Computed values

- BaSr3Pd (space group Pm-3m): HSE06 density of states within about 0.2 eV of the Fermi level 0.686 states/eV per atom
- c-boron monophosphide: TASK calculated band gap 1.48 eV [measured: band gap = 2.0 eV (adamantine, 300 K)]
- CsPbO6I (space group P312), at 20 GPa: LDA (remark: doubtful) mean electronic relative permittivity 4.320, long-wavelength refractive index (mean over directions) 2.079
- wolframite-type MgMoO4 (space group P2/c), at 6 GPa: LDA calculated band gap 2.52 eV [measured: MgMoO4 (C2/m) at ambient pressure: band gap = 4.97 eV (single crystal, optical absorption edge)]
- ZnAgRhH6 (space group F-43m): PET-OMAD-S (machine-learned potential) elastic constant C11 114.6 GPa, elastic constant C12 88.14 GPa, elastic constant C44 -5.63 GPa
- InAl3SbAs3 (space group P3m1): TASK calculated smallest direct gap 1.469 eV
- NiAgTe (space group F-43m): PET-OMat-S (machine-learned potential) lowest optical phonon at the zone centre (negative if imaginary) 107.9 cm⁻¹
- HgN2 (space group C2/m): r²SCAN (remark: doubtful) volume 26.2 Å³ per atom
- Zr2PtSi2 (space group P4/mbm): rSCAN volume 16.8 Å³ per atom
- YPdAuAg (space group I-4m2): PET-MAD-S 1.6 (machine-learned potential) bulk modulus 100 GPa
- Hf3TeS2H3Br3 (space group Cm): optB88-vdW (remark: doubtful) mean electron effective mass 0.70 electron masses
- Bi3AsO4F4 (space group P1): rVV10 hole mass (harmonic mean over directions) 0.882 m_e, shear modulus (Hill average) 13.63 GPa, Young's modulus (Hill average) 35.65 GPa, Poisson's ratio (Hill average) 0.308